DFT results

crystal; symmetry; system; functional; volume [Å³/atom]; expt.
Sn3GeSi8; Cm; -2% uniaxial strain along [010]; PET-OMAD-S (machine-learned potential); 23.2; -
hcp Co; -; -; EAM (force field); 11.1; volume 11.08 Å³/atom (diffraction)
SnCdO2; P4mm, no. 99; -; LDA; 16.1; -
Al8Cu3Pt; C222, no. 21; -; PBEsol; 14.9; -
ordered Hg0.5Cd0.5S; P6_3mc, no. 186; -; Stillinger-Weber (force field); 25.0; -
B2 CoFe; Pm-3m; -; PBEsol; 11.0; volume 11.66 Å³/atom (diffraction)
rocksalt ZrN; -; -; vdW-DF-cx; 11.9; volume 11.99 Å³/atom (diffraction)
Ga3Ag3Ca2; Pm, no. 6; -; PET-OMat-S (machine-learned potential); 21.5; -
In3Ni4Si3; Pm, no. 6; -; LDA; 14.5; -
KScO2; P6_3/mmc, no. 194; P = 1.5 GPa; SCAN; 15.4; -
W3Al2; C2/m, no. 12; -; PBEsol; 15.3; -
InSc2Y3N6; P3m1, no. 156; (0001)-plane biaxial strain: +1%; PBE; 13.6; -
NiCu; P-6m2; -; r²SCAN; 10.9; -
PbBaAsBr; Pmm2, no. 25; -; PBE; 48.0; -
Al2NiNb; I-4m2, no. 119; -; PET-OMat-S (machine-learned potential); 14.8; -
Ga2Ca; P6_3/mmc, no. 194; P = 2 GPa; r²SCAN; 20.3; -
ordered Hg0.5Cd0.5Se; P3m1, no. 156; P = 1 GPa; MACE-MPA-0 (machine-learned potential); 30.0; -
ordered Cd0.2Hg0.8Se; Imm2, no. 44; -; PBEsol; 28.9; -
Sb; Cmmm; -; TPSS; 29.6; Sb (R-3m): volume 29.96 Å³/atom (4 K, diffraction)
Al3PAs2; Imm2; -; GFN1-xTB (tight binding); 21.5; -
TaNBr; P3m1, no. 156; P = 1.5 GPa; PBE+D3(BJ); 16.7; -
Fe2BaPAs; I4mm, no. 107; -; r²SCAN; 18.6; -
LuS; P6_3/mmc, no. 194; -; PBE; 19.9; LuS (Fm-3m): volume 18.82 Å³/atom (diffraction)
Zn3CaO4; Fmm2, no. 42; ordered I-42m structure; RPBE; 14.0; -
stannite SnCdCu2Se4; -; (001)-plane biaxial strain: +1%; PBEsol; 24.1; unstrained SnCdCu2Se4 (I-42m): volume 24.26 Å³/atom (diffraction)
ordered Ta0.5Nb0.5Al3; C2, no. 5; -; MACE-MPA-0 (machine-learned potential); 15.3; -
ordered WS0.75Se1.25; P3m1, no. 156; uniaxially strained by +0.75% along [0001]; MACE-MPA-0+D3(BJ) (machine-learned potential); 19.6; -
WVZr; Imma, no. 74; -; rev-vdW-DF2; 17.3; -
SnZrSrBaO6; P4/nmm, no. 129; -; PBEsol; 14.0; -
GaIn2P2Sb; P3m1, no. 156; -; LDA; 25.8; -
GeAs2S2Te2; I-4m2, no. 119; -; MACE-MPA-0 (machine-learned potential); 23.8; -
β-BiI; -; (100)-plane biaxial strain: -0.5%; PET-OMAD-S+D3(BJ) (machine-learned potential); 35.5; unstrained BiI (C2/m): volume 39.78 Å³/atom (diffraction)